rhombohedral potassium iodate
functional: evGW0 from r2SCAN
Eg^dir (evGW₀): 4.98 eV
expt.: KIO3 (P1): optical gap 4.02 eV (single crystal, 298 K, optical absorption edge)

trigonal CaCeO6U (P3m1, trigonal)
functional: PBEsol
average volume per atom: 13 Å³/atom

LaThN2 (R-3m)
functional: r²SCAN
average volume per atom: 18 Å³/atom

1T-zirconium(IV) telluride (P-3m1, trigonal), (0001) slab
functional: PBE
electron work function: 4.9 eV

orthorhombic RhTh (Cmcm, orthorhombic), (111) slab
functional: PBE
electron work function: 3.4 eV

trigonal Ni2PdSb3Te (P3m1, trigonal)
functional: r²SCAN
enthalpy of formation: -0.3 eV/atom

CaTiBr6 (P312)
functional: rev-vdW-DF2
enthalpy of formation: -1.5 eV/atom

Gd6N (P-31m)
functional: r²SCAN
maximum magnetic moment on an individual atom: 7.15 μ_B
magnetization: 0.00 T
magnitude of the spin polarisation P at the Fermi energy: 0.0 %
E(lowest non-FM order) − E(FM): -13 meV per magnetic atom

rhombohedral Dy2GeI2 (R-3m, rhombohedral)
functional: HSE06
remark: 4f levels left out
theoretical smallest valence-to-conduction band separation at the same k-point: 0.86 eV

hexagonal CuGeLa3S7 (P6_3, hexagonal)
functional: HSE06
HSE06 bulk modulus: 64 GPa
shear modulus (HSE06): 34 GPa
E (HSE06): 87 GPa

trigonal CoLaRu3Y (P-3m1, trigonal), (0001) slab, alternative termination, non-spin-polarized
functional: PBE
surface energy σ: 1.1 J/m^2

tetragonal CoLu2 (I4/mcm, tetragonal)
functional: r²SCAN
mass per unit volume: 10.51 g/cm^3
energy relative to competing phases: 63 meV/atom
cohesive energy: 4.54 eV/atom
total DOS at the Fermi energy: 0.78 per eV per atom

tetragonal AuPdTe2 (P4/mmm, tetragonal)
functional: r2SCAN+rVV10
magnetic moment: 0.0 Bohr magnetons per atom

(Ti, Y)-codoped Σ5(100) twist GB of Cu
functional: VASP (PBEsol)
interface separation work (W_sep): 2.66 J/m^2
segregation energy E_seg: -1.04 eV per solute

trigonal ILiO6Pb (P312, trigonal)
functional: r2SCAN+rVV10
average volume per atom: 13 Å³/atom

trigonal SeTeZr (P3m1, trigonal)
functional: optB86b-vdW
sliding barrier ΔE_slide: 1.00 meV/Å^2

Si: silicon with 1 Pt and 1 H added, structure 1fd9b8
functional: r²SCAN
energy change from the start: -0.71 eV

675 °C-annealed MoS2 with a WS2 content of 30% and niobium doping of 10^20.7 cm⁻³ (growth conditions: 1100 °C, anion share 1, 10^−4 bar hydrogen)
functional: VASP (PBEsol)
remark: hydrogen from H2 or its compound with the anion, whichever gives it the lower chemical potential
log₁₀ of the free-hole density nh in cm⁻³: 20.70
acceptor ionisation energy: 0.102 eV
log₁₀(solubility/cm⁻³): 20.88
dopant supersaturation: -0.144 eV

AlO(OH) (Pmn21)
functional: HSE06
theoretical electronic band gap: 7.9 eV

tetragonal ErFe2Si2 (I4/mmm, tetragonal)
functional: r²SCAN
remark: 4f moments left out
maximum magnetic moment on an individual atom: 2.57 μ_B
magnetization: 0.76 T
magnitude of the spin polarisation P at the Fermi energy: 12 %
E(lowest non-FM order) − E(FM): 42 meV per magnetic atom

orthorhombic In4Mg3Rh8Sn3 (Cmmm, orthorhombic)
functional: r²SCAN
mass per unit volume: 9.36 g/cm^3
energy relative to competing phases: 67 meV/atom
cohesive energy: 4.30 eV/atom
total DOS at the Fermi energy: 0.34 per eV per atom

cubic FeSi53 (F-43m, cubic)
functional: r²SCAN
mass per unit volume: 2.35 g/cm^3
energy relative to competing phases: 62 meV/atom
cohesive energy: 4.62 eV/atom
total DOS at the Fermi energy: 0.05 per eV per atom

rhombohedral N2PrZr (R-3m, rhombohedral), (10-14) slab
functional: RPBE
E_ads(dissociated CH4, adjacent fragments, RPBE): 0.57 eV

cubic BeCs2O4Si (F-43m, cubic)
functional: r²SCAN
average volume per atom: 14 Å³/atom

RbSnI2Cl (Pnma)
functional: HSE06
magnetic moment: 0.0 Bohr magnetons per atom

crystal of Cu2O with sodium doping of 10^17.7 per cm³, thermally annealed at 500 °C following 650 °C growth at anion share 0.5 under hydrogen at 10^0 bar
functional: our DFT code (r2SCAN)
remark: hydrogen from H2 or its compound with the anion, whichever gives it the lower chemical potential
log₁₀ of the charge carried by compensating defects in e per cm³: 14.23

tetragonal Ni2Si (dinickel silicide) (I4/mmm, tetragonal), (110) slab, spin polarization neglected
functional: PBE
electron work function: 4.9 eV
expt.: Ni2Si (Pnma): work function 4.9 eV

tetragonal Be2GeO7Y2 (P-42_1m, tetragonal)
functional: r2SCAN (on a learned potential's structures, which DFT didn't relax again where its forces were small, with any size correction from that potential's own relaxations)
migration energy of interstitial copper: 0.72 eV

tetragonal Au2Ca (I4/mmm, tetragonal)
functional: r2SCAN+rVV10
mass per unit volume: 11.50 g/cm^3
cohesive energy: 3.96 eV/atom
total DOS at the Fermi energy: 0.346 per eV per atom

cubic GdPt2 (Fd-3m, cubic)
functional: the Hubbard-I limit (on PBEsol, with multiplets scaled to measurement)
f-ion valence in the Hubbard-I approximation: 3
Hubbard-I charge-transfer energy ΔCT (filled bands → f shell): 4.5 eV

SnSe, doped with 10^20.2 cm⁻³ Li, grown at 600 °C with anion share 1 and 10^−2.5 bar of hydrogen, annealed at 275 °C
functional: VASP (PBEsol with hybrid band edges)
log₁₀ of the free-hole density nh in cm⁻³: 20.19
acceptor ionisation energy: 0.00087 eV
log₁₀(solubility/cm⁻³): 20.03
dopant supersaturation: 0.0695 eV

AlN: AlN with 2 B and 1 Si added, and 2 Al removed, in charge state +2, structure c9688a
functional: r²SCAN
energy change from the start: -0.50 eV